We ran MACE-MPA-0 (machine-learned potential) on Mg6S2Se3Te (space group Pm) and found that its bulk modulus B is 48 GPa. When rhombohedral Cs₂Ga₂Cl₃F₃ (space group R3m) is calculated with PBE (remark: doubtful), the electron effective mass is 0.64 m_e. When NiPS4 (space group C2/m) is calculated with rVV10, the mean interlayer distance is 5.904 angstrom. We ran RPBE on trigonal hafnium ditelluride (HfTe₂) (space group P3̄m1) (remark: doubtful: it includes the strain energy of another functional's geometry) and found that its ΔH_f is -0.78 eV per atom. When a neutral vanadium-site vacancy in thortveitite-type manganese pyrovanadate (33-atom simulation cell) is calculated with PBE (remark: not the ground state), the mean outward relaxation of the nearest neighbours around the defect is 0.297 angstrom and the maximum host-atom displacement is 0.992 angstrom. We ran PBE on the (110) surface of chalcopyrite CuGaS2 (space group I-42d) (5.7 Å film) and found that its EA is 4.47 eV. We ran PBEsol on the (112̄0) surface plane of trigonal TiWC (space group P3m1) (thickness t = 6.0 Å) and found that its average DOS within approximately ±0.2 eV of the Fermi level is 0.905 states/eV per atom. We ran PBEsol on the (010) surface plane of monoclinic PtNiGeSi (space group P2₁/m) (thickness t = 3.6 Å) (remark: doubtful: it includes the strain energy of another functional's geometry) and found that its surface energy is 1.30 J m⁻². When cubic gallium(III) nitride is calculated with PET-MAD-S 1.6 (machine-learned potential), the Hill shear modulus is 110.2 GPa, the E_Hill is 277.0 GPa, the C11 is 273.8 GPa, the C12 is 147.2 GPa, the C44 is 159.8 GPa and the Hill-averaged Poisson ratio is 0.256. Experiment gives it a C11 of 285 GPa (4.7 K, picosecond acoustics). Experiment gives GaN (F-43m) a Young's modulus of 293 GPa (film, Berkovich nanoindentation), a C12 of 149 GPa (film, 515 nm, 295 K, surface Brillouin scattering) and a C44 of 157.7 GPa (film, 515 nm, 295 K, surface Brillouin scattering). Experiment gives GaN (P63mc) a shear modulus of 120 GPa (isotropic average) and a Poisson's ratio of 0.255 (isotropic average of measured elastic constants). When monoclinic ordered Ga₀.₅In₀.₅As₀.₂₅P₀.₂₅Sb₀.₅ (space group Pm) is calculated with PBE, the ρ is 5.145 g/cm3, the average nearest-neighbor distance ⟨d_NN⟩ is 2.546 angstrom, the mean As–neighbor distance (4 nearest neighbors) is 2.637 angstrom and the mean P–neighbor distance (4 nearest neighbors) is 2.561 angstrom. We ran PBE on orthorhombic tin(II) sulfide (space group Pnma) and found that its calculated band gap is 0.91 eV. Experiment gives SnS (Pnma) a band gap of 1.16 eV (orthorhombic (GeS-type, Pnma), single crystal, 20 K, x-polarised optical absorption). We ran PBE on perovskite KTO and found that its average high-frequency dielectric constant is 5.482, its directionally averaged long-wavelength refractive index is 2.341 and its n_e − n_o is 0.000. As measured, KTaO3 (Pm-3m) has an electronic permittivity of 4.3 (single crystal, infrared reflectivity) and a refractive index of 2.152 (single crystal, refractive index at 1539 nm). When the (100) surface plane of o-hafnia (space group Pca2₁) (thickness t = 10.4 Å) is calculated with SCAN, the calculated band gap is 4.57 eV. In experiments on bulk HfO2 (phase not stated), the band gap is 5.68 eV (approximate value). We ran PBE on ZnTe (space group I-4m2) (under +1.2% of biaxial strain in the (001) plane) and found that its cell length a is 4.423 angstrom and its cell parameter along the c axis is 6.065 angstrom. When the (100) surface of GeSc2SeTe3 (space group Imm2) (11.4 Å film) is calculated with PBEsol, the ionization potential is 4.74 eV. We ran LDA on the (111) surface plane of cubic barium fluoride (thickness t = 3.6 Å) and found that its EA is 1.71 eV. When a neutral La-site vacancy in tetragonal LaCo₂C₂ (space group I4/mmm) (25-atom simulation cell) is calculated with PBEsol, the mean outward relaxation of the nearest neighbours around the defect is -0.056 angstrom and the maximum host-atom displacement is 0.379 angstrom. When the (110) surface plane of tetragonal TiRu₂Al (space group P4/mmm) (thickness t = 6.4 Å) is calculated with PBEsol, the vacuum work function is 4.71 eV. We ran PBEsol on the (001) surface of GeTi2O6 (space group C2) (11.9 Å film) and found that its average nearest-neighbor distance ⟨d_NN⟩ is 1.737 angstrom, its film thickness t from the outermost nuclear positions is 11.46 angstrom and its separation of the closest pair of atoms is 1.637 angstrom. When B at the Ge position in cubic Si₄GeC₃ (space group P4̄3m) (1/4 substitution) is calculated with LDA (remark: doubtful: it includes the strain energy of another functional's geometry), the substitution energy E_sub is -1.94 eV. We ran MACE-MPA-0+D3(BJ) (machine-learned potential) on a neutral In antisite on the Sb site in trigonal In₃As₂Sb (space group P3m1) (24-site supercell, all Δμ = 0 relative to the elemental phases) and found that its defect formation enthalpy ΔH_f is 0.96 eV. When a neutral Ca-on-Li antisite in LiCaN (space group Pnma) (24-atom cell, from the pure elements) is calculated with r2SCAN, the defect formation enthalpy ΔH_f is 2.07 eV. We ran PET-OMat-S (machine-learned potential) on monoclinic TaAsP (space group C2/m) and found that its volume is 17.4 Å^3/atom. We ran PBEsol on the (0001) surface of Sr3CrN3 (space group P63/m) (7.9 Å film) (remark: doubtful) and found that its average DOS within approximately ±0.2 eV of the Fermi level is 0.336 states/eV per atom. We ran PBEsol on tetragonal RuNi (space group P4/mmm) and found that its volume is 11.9 Å^3/atom. We ran PET-OMAD-S (machine-learned potential) on trigonal TaTi₅C₄Si₂ (space group P3m1) and found that its C44 is 164.8 GPa and its Hill-averaged Poisson ratio is 0.223. We ran PBEsol on the (100) surface of FeSbAs (space group Pmn21) (6.1 Å film) (remark: doubtful: it includes the strain energy of another functional's geometry) and found that its surface energy is 1.40 J m⁻². We ran PET-OMAD-S (machine-learned potential) on Se at the N position (site 1 of 3) in monoclinic Zr₄CN₃ (space group P2/m) (1/12 substitution) and found that its substitution energy E_sub is 3.40 eV. When monoclinic ordered Zr₀.₅Ti₀.₅Si₂ (space group C2/m) is calculated with r2SCAN, the volume is 15.5 Å^3/atom. When the (112̄0) surface plane of trigonal AgGaSeTe (space group P3m1) (thickness t = 3.8 Å) is calculated with PBE (remark: doubtful: the cells may differ in a second way, such as a distortion that only some of them made, so their differences needn't come from the stated change), the surface energy is -0.20 J m⁻². We ran LDA on ScInSi2O7 (space group C2) and found that its mean In–neighbor distance (6 nearest neighbors) is 2.159 angstrom and its mean Sc–neighbor distance (6 nearest neighbors) is 2.097 angstrom. When the (110) surface plane of tetragonal Pb₃S₂Se (space group I4/mmm) (thickness t = 12.2 Å) is calculated with PBEsol, the ionization potential is 4.48 eV.